Relaxed structures from a DFT study of Cu on Sn's site in SnO2 (P42/mnm)

They can include metastable forms and reference structures, such as a clean host or a free molecule. Learned potentials proposed many of the starting structures, and made any amorphous part.

A periodic cell (CuO48Sn23, charge -3), relaxed in DD-RSH-CAM:
72
Lattice="9.5187 0 0 0 9.5187 0 0 0 9.6027" pbc="T T T"
O 1.473 6.197 0.001
O 3.323 8.046 0.001
O 3.84 0.913 1.605
Sn 2.345 2.344 1.577
Sn 7.173 2.347 1.6
O 0.914 3.838 1.602
O 5.692 3.828 1.596
O 3.831 5.688 1.6
O 8.607 5.679 1.605
Sn 2.354 7.165 1.609
Sn 7.176 7.175 1.577
O 5.681 8.605 1.602
O 8.577 0.942 1.674
O 0.957 8.563 1.698
O 1.47 1.472 3.216
O 6.188 1.477 3.212
O 3.299 3.297 3.184
O 8.043 3.332 3.212
Sn 0.002 4.758 3.202
Sn 4.761 4.758 3.188
O 1.484 6.178 3.22
O 6.222 6.221 3.184
O 3.342 8.036 3.22
O 8.048 8.049 3.216
Sn 0.003 9.517 3.167
Sn 4.761 9.518 3.202
O 3.833 0.916 4.8
O 8.598 0.922 4.798
Sn 2.389 2.388 4.8
Sn 7.147 2.373 4.798
O 0.917 3.832 4.8
O 5.677 3.843 4.797
O 3.844 5.676 4.802
O 8.604 5.687 4.8
Sn 2.374 7.146 4.802
Sn 7.132 7.131 4.8
O 0.923 8.597 4.802
O 5.688 8.603 4.8
Sn 4.759 0.001 6.397
Sn 9.518 0.002 6.432
O 1.472 1.47 6.383
O 6.179 1.483 6.38
O 3.299 3.298 6.415
O 8.037 3.341 6.38
Sn 0 4.76 6.397
Sn 4.759 4.76 6.411
O 1.478 6.187 6.387
O 6.222 6.221 6.415
O 3.333 8.042 6.387
O 8.05 8.047 6.383
O 8.563 0.956 7.902
O 0.943 8.576 7.925
O 3.839 0.913 7.998
Sn 2.344 2.344 8.023
Sn 7.166 2.353 7.991
O 0.914 3.839 7.994
O 5.689 3.83 8
O 3.829 5.691 8.004
O 8.606 5.68 7.998
Sn 2.348 7.172 7.999
Sn 7.175 7.175 8.022
O 5.68 8.606 7.994
Cu 0.001 0 9.601
Sn 4.76 0 9.601
O 1.456 1.456 9.601
O 6.198 1.472 9.598
O 3.305 3.304 9.601
O 8.047 3.321 9.598
Sn 0.001 4.759 9.601
Sn 4.76 4.759 9.601
O 6.216 6.215 9.601
O 8.064 8.063 9.601

A periodic cell (CuO48Sn23, charge +1, net moment 2 μB), relaxed in HSE06:
72
Lattice="9.5187 0 0 0 9.5187 0 0 0 9.6027" pbc="T T T"
O 8.621 0.906 1.536
O 0.907 8.621 1.536
O 3.811 0.918 1.577
Sn 2.429 2.43 1.65
Sn 7.163 2.364 1.581
O 0.917 3.813 1.578
O 5.687 3.845 1.586
O 3.846 5.687 1.586
O 8.611 5.718 1.578
Sn 2.364 7.162 1.581
O 5.716 8.611 1.579
Sn 7.1 7.102 1.653
Sn 0.005 0.006 3.153
Sn 4.763 0.005 3.196
O 1.469 1.47 3.179
O 6.223 1.456 3.183
O 3.317 3.316 3.224
O 8.073 3.303 3.182
Sn 0.005 4.764 3.196
Sn 4.765 4.764 3.201
O 1.456 6.224 3.183
O 6.213 6.213 3.224
O 3.302 8.073 3.182
O 8.059 8.06 3.181
O 3.841 0.928 4.793
O 8.611 0.917 4.793
Sn 2.366 2.365 4.793
Sn 7.153 2.375 4.793
O 0.928 3.841 4.793
O 5.694 3.836 4.793
O 3.836 5.694 4.792
O 8.6 5.685 4.793
Sn 2.375 7.153 4.793
Sn 7.163 7.163 4.793
O 0.918 8.611 4.792
O 5.686 8.6 4.793
Sn 0.006 0.005 6.433
Sn 4.764 0.005 6.39
O 1.47 1.469 6.406
O 6.224 1.456 6.403
O 3.317 3.316 6.362
O 8.074 3.301 6.404
Sn 0.006 4.763 6.39
Sn 4.764 4.764 6.385
O 1.457 6.223 6.402
O 6.213 6.212 6.361
O 3.303 8.073 6.404
O 8.06 8.059 6.404
Sn 2.43 2.428 7.936
Sn 7.102 7.1 7.932
O 3.813 0.917 8.007
O 8.621 0.906 8.05
Sn 7.162 2.364 8.004
O 0.918 3.811 8.008
O 5.687 3.845 7.999
O 3.846 5.687 7.999
O 8.611 5.716 8.006
Sn 2.364 7.162 8.004
O 0.907 8.621 8.05
O 5.719 8.611 8.007
Sn 4.764 0.004 9.594
O 1.4 1.4 9.594
O 6.199 1.471 9.594
O 3.277 3.276 9.594
O 8.057 3.328 9.594
Sn 0.004 4.764 9.594
Sn 4.766 4.766 9.594
O 1.471 6.199 9.594
O 6.26 6.26 9.594
O 3.328 8.057 9.594
O 8.141 8.14 9.594
Cu 9.511 9.511 9.594

A periodic cell (CuO48Sn23, net moment 3 μB), relaxed in HSE06 with forces of up to 0.13 eV/Å left:
72
Lattice="9.5187 0 0 0 9.5187 0 0 0 9.6027" pbc="T T T"
Sn 4.762 0.006 -0.001
O 1.427 1.413 0.006
O 6.201 1.47 0
O 8.05 3.319 0
Sn 9.514 4.758 -0.001
O 1.467 6.21 0.019
O 3.31 8.053 0.019
O 8.107 8.092 0.006
O 0.913 8.607 1.504
O 3.829 0.914 1.601
O 8.616 0.903 1.565
Sn 2.353 2.358 1.582
Sn 7.17 2.35 1.592
O 0.922 3.842 1.602
O 5.705 3.815 1.601
O 3.883 5.637 1.595
O 8.606 5.691 1.601
Sn 2.465 7.055 1.588
Sn 7.161 7.167 1.582
O 5.678 8.598 1.602
Sn 4.761 0.006 3.197
Sn 9.439 0.08 3.225
O 1.456 1.432 3.194
O 6.233 1.449 3.207
O 3.3 3.288 3.188
O 8.071 3.286 3.207
Sn 4.788 4.732 3.203
Sn 9.513 4.759 3.197
O 1.448 6.242 3.173
O 6.232 6.22 3.188
O 3.278 8.072 3.173
O 8.088 8.064 3.194
O 3.841 0.918 4.798
O 8.578 0.942 4.846
Sn 2.39 2.385 4.801
Sn 7.127 2.393 4.816
O 0.931 3.845 4.793
O 5.676 3.844 4.818
O 3.83 5.69 4.781
O 8.601 5.679 4.798
Sn 7.135 7.129 4.801
Sn 2.359 7.16 4.793
O 0.9 8.62 4.78
O 5.675 8.589 4.793
O 1.456 1.459 6.386
O 6.216 1.455 6.409
O 3.296 3.3 6.413
O 8.065 3.304 6.409
Sn 0.007 4.758 6.403
Sn 4.734 4.785 6.413
O 1.451 6.234 6.399
O 6.219 6.224 6.413
O 3.286 8.068 6.399
O 8.061 8.063 6.386
Sn 0.01 9.51 6.444
Sn 4.762 9.513 6.403
O 3.829 0.905 8
O 8.609 0.91 8.032
Sn 2.349 2.343 8.012
Sn 7.16 2.36 8.012
O 0.921 3.837 8.005
O 5.689 3.831 7.986
O 3.827 5.693 8.023
O 8.615 5.69 8
Sn 2.348 7.172 8.016
Sn 7.177 7.171 8.012
O 0.899 8.621 8.041
O 5.683 8.598 8.005
Cu 9.476 0.043 9.544
O 3.297 3.283 9.598
Sn 4.794 4.726 9.587
O 6.237 6.223 9.598

A periodic cell (CuO48Sn23, charge +1), relaxed in DD-RSH-CAM with forces of up to 0.13 eV/Å left:
72
Lattice="9.5187 0 0 0 9.5187 0 0 0 9.6027" pbc="T T T"
O 8.654 0.872 1.476
O 0.874 8.656 1.475
O 3.835 0.918 1.59
Sn 2.36 2.36 1.606
Sn 7.143 2.385 1.569
O 0.918 3.835 1.59
O 5.68 3.85 1.583
O 3.85 5.679 1.581
O 8.61 5.693 1.59
Sn 2.385 7.143 1.571
Sn 7.169 7.169 1.607
O 5.694 8.611 1.59
Sn 0.006 0.004 3.174
Sn 4.765 0.005 3.19
O 6.262 1.443 3.173
O 1.452 1.455 3.197
O 3.3 3.3 3.186
O 8.086 3.267 3.173
Sn 0.005 4.764 3.19
Sn 4.764 4.766 3.194
O 6.229 6.229 3.187
O 1.442 6.259 3.171
O 3.269 8.087 3.171
O 8.074 8.076 3.197
O 3.86 0.936 4.793
O 8.611 0.918 4.793
Sn 2.39 2.39 4.791
Sn 7.154 2.375 4.794
O 5.692 3.837 4.793
O 0.937 3.86 4.794
O 3.837 5.691 4.794
O 8.592 5.669 4.793
Sn 7.139 7.139 4.792
Sn 2.375 7.154 4.788
O 0.918 8.61 4.793
O 5.669 8.593 4.793
Sn 0.005 0.006 6.412
Sn 4.765 0.004 6.396
O 6.26 1.443 6.413
O 1.456 1.454 6.388
O 3.3 3.299 6.399
O 8.086 3.268 6.414
Sn 0.005 4.765 6.396
Sn 4.765 4.764 6.392
O 6.229 6.229 6.399
O 1.444 6.262 6.412
O 3.267 8.085 6.412
O 8.076 8.073 6.388
O 3.835 0.918 7.994
Sn 2.36 2.36 7.981
Sn 7.143 2.385 8.017
O 0.919 3.835 7.994
O 5.68 3.849 8.003
O 3.849 5.679 8.002
O 8.611 5.693 7.995
Sn 2.386 7.143 8.018
Sn 7.169 7.169 7.979
O 5.694 8.61 7.995
O 8.655 0.872 8.11
O 0.874 8.654 8.108
Cu 0.005 0.004 9.593
Sn 4.765 0.005 9.594
O 1.386 1.387 9.595
O 6.209 1.476 9.594
O 3.257 3.256 9.595
O 8.054 3.318 9.594
Sn 0.006 4.765 9.594
Sn 4.765 4.764 9.594
O 1.476 6.21 9.595
O 6.272 6.272 9.594
O 3.319 8.053 9.595
O 8.142 8.14 9.594

A periodic cell (CuO48Sn23, charge +1, net moment 4 μB), relaxed in DD-RSH-CAM:
72
Lattice="9.5187 0 0 0 9.5187 0 0 0 9.6027" pbc="T T T"
O 6.223 1.475 0.012
O 8.054 3.306 0.012
O 8.607 0.922 1.495
O 0.893 8.636 1.541
O 3.84 0.913 1.591
Sn 2.369 2.357 1.575
Sn 7.041 2.488 1.585
O 0.919 3.834 1.589
O 5.634 3.895 1.604
O 3.82 5.709 1.58
O 8.616 5.689 1.591
Sn 2.353 7.176 1.581
Sn 7.171 7.16 1.575
O 5.695 8.61 1.589
O 1.437 1.455 3.183
O 6.236 1.461 3.159
O 3.285 3.304 3.183
O 8.068 3.293 3.159
Sn 0.014 4.766 3.189
Sn 4.717 4.811 3.2
O 6.225 6.244 3.183
O 1.451 6.254 3.2
O 3.275 8.078 3.2
O 8.074 8.091 3.183
Sn 0.103 9.426 3.22
Sn 4.763 9.515 3.189
O 8.601 0.928 4.722
O 3.845 0.923 4.79
Sn 2.39 2.39 4.793
Sn 7.141 2.387 4.77
O 0.924 3.845 4.795
O 5.687 3.842 4.766
O 3.843 5.686 4.82
O 8.605 5.684 4.79
Sn 2.388 7.141 4.815
Sn 7.139 7.139 4.793
O 5.684 8.605 4.795
O 0.928 8.601 4.863
Sn 4.767 0.014 6.396
Sn 9.426 0.102 6.365
O 1.455 1.437 6.402
O 6.254 1.45 6.385
O 3.304 3.285 6.402
O 8.078 3.274 6.385
Sn 4.812 4.717 6.386
Sn 9.515 4.762 6.396
O 1.461 6.236 6.426
O 6.244 6.224 6.402
O 3.293 8.068 6.426
O 8.092 8.073 6.402
O 3.834 0.918 7.997
O 8.636 0.893 8.044
Sn 2.358 2.369 8.011
Sn 7.176 2.353 8.005
O 0.913 3.839 7.994
O 5.709 3.82 8.006
O 3.896 5.633 7.981
O 8.61 5.694 7.997
Sn 2.488 7.04 8.001
Sn 7.16 7.171 8.011
O 5.689 8.616 7.995
O 0.922 8.606 8.09
Cu 0.005 0.005 9.594
Sn 4.764 0.005 9.594
O 1.412 1.411 9.594
O 3.292 3.291 9.594
Sn 0.005 4.764 9.594
Sn 4.764 4.764 9.594
O 1.475 6.222 9.573
O 6.237 6.237 9.594
O 3.307 8.054 9.573
O 8.117 8.117 9.594

A periodic cell (CuO48Sn23, net moment 1 μB), relaxed in DD-RSH-CAM with forces of up to 0.20 eV/Å left:
72
Lattice="9.5187 0 0 0 9.5187 0 0 0 9.6027" pbc="T T T"
O 1.423 1.411 0.008
O 6.206 1.47 0.001
O 8.05 3.314 0.001
O 1.472 6.212 0.02
O 3.308 8.048 0.02
O 8.109 8.097 0.008
O 0.911 8.609 1.496
O 3.828 0.909 1.6
O 8.622 0.898 1.561
Sn 2.354 2.361 1.577
Sn 7.169 2.351 1.592
O 0.918 3.843 1.602
O 5.702 3.818 1.602
O 3.89 5.63 1.595
O 8.611 5.691 1.6
Sn 2.477 7.043 1.59
Sn 7.159 7.166 1.577
O 5.677 8.602 1.602
Sn 4.763 0.008 3.197
Sn 9.432 0.088 3.237
O 1.454 1.435 3.19
O 6.236 1.452 3.207
O 3.297 3.283 3.189
O 8.068 3.284 3.207
Sn 4.788 4.731 3.207
Sn 9.512 4.757 3.197
O 1.454 6.24 3.173
O 6.237 6.223 3.189
O 3.28 8.066 3.173
O 8.085 8.066 3.19
O 3.84 0.915 4.797
O 8.578 0.942 4.85
Sn 2.389 2.384 4.802
Sn 7.126 2.393 4.817
O 0.927 3.846 4.793
O 5.675 3.845 4.815
O 3.833 5.686 4.785
O 8.605 5.679 4.797
Sn 7.136 7.13 4.802
Sn 2.361 7.158 4.794
O 0.897 8.623 4.784
O 5.673 8.592 4.793
O 1.458 1.461 6.389
O 6.217 1.458 6.409
O 3.292 3.298 6.413
O 8.061 3.303 6.409
Sn 0.003 4.758 6.403
Sn 4.739 4.781 6.413
O 1.452 6.235 6.398
O 6.222 6.228 6.413
O 3.285 8.068 6.398
O 8.059 8.061 6.389
Sn 4.762 9.516 6.403
Sn 0.006 9.514 6.45
O 3.829 0.901 8.002
O 8.608 0.911 8.038
Sn 2.348 2.343 8.017
Sn 7.161 2.359 8.011
O 0.918 3.838 8.004
O 5.688 3.832 7.988
O 3.829 5.69 8.018
O 8.618 5.691 8.002
Sn 2.346 7.173 8.011
Sn 7.176 7.172 8.017
O 0.896 8.624 8.046
O 5.681 8.602 8.004
Cu 9.47 0.05 9.533
Sn 4.763 0.006 9.601
O 3.296 3.281 9.596
Sn 4.795 4.724 9.583
Sn 9.513 4.756 9.601
O 6.238 6.224 9.596
